trigonal LiLaI<sub>2</sub> in P3m1, No. 156 by r²SCAN+rVV10 -> mean atomic volume 31.7 Å3/atom
tetragonal Rb<sub>2</sub>Te<sub>7</sub> in P4/m, No. 83 by r²SCAN+rVV10 -> mean atomic volume 42.5 Å3/atom
MgVO2(PO4) in P1 by r2SCAN meta-GGA -> mean atomic volume 10.7 Å3/atom
La3Y3Al2 in P-6m2 by r2SCAN meta-GGA -> mean atomic volume 29.2 Å3/atom
tetragonal CsCuF<sub>4</sub> in I4/mcm, No. 140 by r²SCAN+rVV10 -> mean atomic volume 16.1 Å3/atom
rhombohedral Mg<sub>2</sub>GaSbO<sub>6</sub> in R3, No. 146 by HSE06 hybrid DFT -> mean atomic volume 10.3 Å3/atom
triclinic LiVMo<sub>3</sub>O<sub>12</sub> in P1, No. 1 by r²SCAN+rVV10 -> mean atomic volume 11.6 Å3/atom
monoclinic Hg<sub>3</sub>SO<sub>4</sub> in Cm, No. 8 by r²SCAN+rVV10 -> mean atomic volume 17.5 Å3/atom
trigonal Rh<sub>2</sub>Pd<sub>4</sub>H in P-3m1, No. 164 by r2SCAN meta-GGA -> mean atomic volume 12.9 Å3/atom
SrIF in Pnma by r2SCAN meta-GGA -> mean atomic volume 28.2 Å3/atom
trigonal Mo<sub>2</sub>Ga<sub>2</sub>C in P-3m1, No. 164 by r2SCAN meta-GGA -> mean atomic volume 14.2 Å3/atom
monoclinic RbSbP<sub>2</sub>Se<sub>6</sub> in P2<sub>1</sub>, No. 4 by r2SCAN meta-GGA -> mean atomic volume 30.0 Å3/atom
KBe2Zn2P3 in R-3m by r2SCAN meta-GGA -> mean atomic volume 18.1 Å3/atom
monoclinic Mg<sub>2</sub>GeS<sub>2</sub>Cl<sub>2</sub> in P2<sub>1</sub>/m, No. 11 by r2SCAN meta-GGA -> mean atomic volume 23.9 Å3/atom
LiPt2Al4 in R-3m by r2SCAN meta-GGA -> mean atomic volume 15.2 Å3/atom
β-TiCl3 in P63/mcm by rev-vdW-DF2 -> mean atomic volume 23.6 Å3/atom [expt.: volume = 24.77 Å³/atom (diffraction)]
Cu4SI2 in P-3m1 by r²SCAN+D4 -> mean atomic volume 20.9 Å3/atom
cubic NbCu<sub>4</sub>Cd in F-43m, No. 216 by r2SCAN meta-GGA -> mean atomic volume 13.8 Å3/atom
hexagonal WMo<sub>2</sub>Te<sub>6</sub> in P-6m2, No. 187 by HSE06+D3 -> mean atomic volume 23.8 Å3/atom
SrCaCu2 in P63mc by r2SCAN meta-GGA -> mean atomic volume 28.8 Å3/atom
rutile-type beryllium fluoride, NSP calculation by r²SCAN+U -> mean atomic volume 7.5 Å3/atom [expt.: BeF2 (P6222): volume = 12.43 Å³/atom (diffraction)]
PbBrCl3 in P21/m by r²SCAN+rVV10 -> mean atomic volume 28.3 Å3/atom
tetragonal rubidium tantalate by r2SCAN meta-GGA -> mean atomic volume 13.3 Å3/atom [expt.: RbTaO3 (C2/m): volume = 16.53 Å³/atom (diffraction)]
antifluorite lithium telluride by r²SCAN+rVV10 -> mean atomic volume 22.7 Å3/atom [expt.: volume = 22.93 Å³/atom (diffraction)]